DFT results

Ba₂Al₃ (No. 2); HSE12s; density of states within about 0.4 eV of the Fermi energy: 0.512 states/eV per atom
TeAsCl (No. 156), 2D slab, 3L; HSE06+D3(BJ) (remark: doubtful); work function: 3.3 eV
Y₄SiSe₃ (No. 139), (100) surface, film 8.6 angstroms in thickness; PBEsol (remark: doubtful); density of states within about 0.2 eV of the Fermi energy: 0.312 states/eV per atom
NbV6Mo2 (C2/m), (001) surface, 8.7 Å film; r2SCAN+D3(BJ)-ATM+SOC; density of states within about 0.2 eV of the Fermi energy: 1.310 states/eV per atom
kesterite Cu₂ZnGeTe₄, rhenium replacing copper (site 2 of 2), site fraction 1/8; r²SCAN; ΔE_sub: 3.2 eV
LaPdAuGe2 (P4/nmm), (100) surface, 8.8 Å film; N12; work function: 3.7 eV
CsBeBr3 (Cmc21); HSE06; calculated largest spacing between adjacent energy levels near the Fermi level: 5.841 eV; calculated gap between the highest occupied and lowest unoccupied levels: 5.841 eV
Rb2PdBr4Cl2 (I4/mmm), (101) surface, 17.6 Å film; sX-LDA; calculated energy gap: 1.2 eV
π-Mg₃FeAl₉Si₅, copper replacing aluminum (3-fold site), site fraction 1/18; r²SCAN; density of states within about 0.4 eV of the Fermi energy: 0.209 states/eV per atom
hcp Ag (P63/mmc); vdW-DF-cx; calculated energy gap: 0.0 eV; vs experimental value: Ag (Fm-3m): band gap = 0 eV (a metal, no gap)
In₆AlPSb₆ (No. 1), mercury replacing indium (site 3 of 3), site fraction 1/12; PBEsol; lattice parameter a: 6.346 Å; unit cell dimension b: 7.783 Å; unit-cell parameter c: 10.06 Å; avg. dopant–NN distance (4 neighbors): 2.767 Å; relative change in mean atomic volume: -0.806 %
Cu2MnZrS4 (Fmm2); BEEF-vdW; maximum site-projected spin moment: 4.039 Bohr magnetons
TiIrO4 (Pmn21), (010) surface, 9.1 Å film; LDA (remark: doubtful: it includes the strain energy of another functional's geometry); surface energy per unit area: 1.3 J/m²
FeBi2SnO6 (P21/c), (010) surface, 6.0 Å film; PBEsol; magnetization M: 0.4 μ_B/atom
Ba4LaO5 (I4); HSE06; density of states within about 0.2 eV of the Fermi energy: 0.187 states/eV per atom
LaCN2F (P21/m), (110) surface, 9.4 Å film; PET-OMAD-S (machine-learned potential); surface energy per unit area: 0.3 J/m²
Sc5In3N8 (Cmmm), neutral N vacancy (next to 1 In and 5 Sc), 32-atom cell; r²SCAN; calculated largest spacing between adjacent energy levels near the Fermi level: 0.874 eV; calculated gap between the highest occupied and lowest unoccupied levels: 0.000 eV
NiTe (No. 160); LDA; density of states within about 0.4 eV of the Fermi energy: 0.580 states/eV per atom
CoSi (No. 14), manganese replacing cobalt, site fraction 1/16; r2SCAN+rVV10; density of states within about 0.4 eV of the Fermi energy: 0.251 states/eV per atom; spin polarization ratio near the Fermi energy: -20.65 %; cell spin magnetic moment: 1.702 Bohr magnetons; maximum site-projected spin moment: 1.033 Bohr magnetons
TaTcIrAl (F-43m), (110) surface, 13.1 Å film; r2SCAN+SOC; work function: 4.7 eV
TaNb₁₁, slab cut parallel to the (001) plane, thickness: approx. 15 Å; HSEsol; density of states within about 0.2 eV of the Fermi energy: 0.754 states/eV per atom
Nb₁₄ZnSn (No. 123), neutral niobium vacancy defect (site 5 of 5), calculated in a cell of 32 atoms; r²SCAN; largest displacement of a host atom: 0.126 Å
CdHg4S2Se3 (I-4m2), (100) surface, 6.4 Å film; TASK; EA: 4.1 eV
GdSI (Pmmn), sheet, 2 layers; HSEsol; magnetization M: 2.3 μ_B/atom
Ta₄PtNi (No. 124); PET-OMat-S (machine-learned potential) (remark: without LO-TO splitting); highest-frequency Γ mode without LO–TO splitting: 282 cm⁻¹
YScCSe (No. 160), neutral scandium antisite on the yttrium site, calculated in a cell of 64 atoms; r²SCAN; mean outward NN displacement Δr around the defect: -0.072 Å; largest displacement of a host atom: 0.077 Å
In2Ge2O7 (Fd-3m), Rh substituting for Ge, 1 in 8; PBEsol; cell spin magnetic moment: 1 Bohr magnetons; maximum site-projected spin moment: 0.510 Bohr magnetons
PtCu₆ (No. 148), (112̄0) surface, film 10.2 angstroms in thickness; HSEsol; calculated energy gap: 0.0 eV
Rh₃GeBi₂ (No. 36); r2SCAN+D3(BJ); density of states within about 0.4 eV of the Fermi energy: 0.495 states/eV per atom
Cu3NbS3Se (R3m), Mg substituting for Cu, 1 in 12; HSE06 (remark: doubtful: it includes the strain energy of another functional's geometry); ΔE_sub: -0.1 eV
Rb₃AuSn₄ (No. 59), (100) surface, film 17.7 angstroms in thickness; N12; EA: 2.4 eV
In₅Ga₂PSb₆ (No. 8), neutral gallium vacancy defect (site 1 of 2), calculated in a cell of 42 atoms; PBEsol+D3; maximum site-projected spin moment: 0.223 Bohr magnetons